We ran r²SCAN on Na2Hf2ZrS6 in C2/m and found that its avg. Bader charge (Na) is 0.87 e, its avg. Bader charge (Hf) is 2.10 e, its avg. Bader charge (Zr) is 2.00 e and its avg. Bader charge (S) is -1.32 e.
When C21H16O3 in P2_1 is calculated with r²SCAN with spin–orbit coupling, the spin splitting ΔE_VB is 0.00 meV and the conduction-band spin splitting Δ_c is 0.00 meV.
We ran r²SCAN on ScF3 in R-3c and found that its ΔH_f is -4.26 eV/atom. Experiment gives ScF3 (Pm-3m) a formation enthalpy of -4.221 eV/atom (298.15 K, fluorine calorimetry).
We ran r²SCAN on ScSr2O4 in I4/mmm and found that its absolute value of eQV_zz/h at the scandium nucleus is 11.3 MHz and its Sc NQR frequency ν_NQR (highest line) is 2.41 MHz.
When C16H12CoN2O6 in P2_1/c is calculated with r²SCAN+rVV10, the calculated min. direct gap is 1.68 eV.
When Al4Pd5Ta in P4/mmm is calculated with r²SCAN, the Fermi-level DOS including spin-orbit effects is 0.42 per eV per atom.
When DyCsGeBr6 in P312 is calculated with r²SCAN+rVV10, the m_e* (∥ ab) is 1.7 m_0 and the electron effective mass along c is 2.0 m_0.
We ran r²SCAN on Zr2Hf in P-62m and found that its 5d orbital population per Hf atom (occupied states) is 3.0, its DOS-weighted average of E − E_F over occupied Hf 5d states is -1.63 eV, its 4d orbital population per Zr atom (occupied states) is 3.1 and its DOS-weighted average of E − E_F over occupied Zr 4d states is -1.62 eV.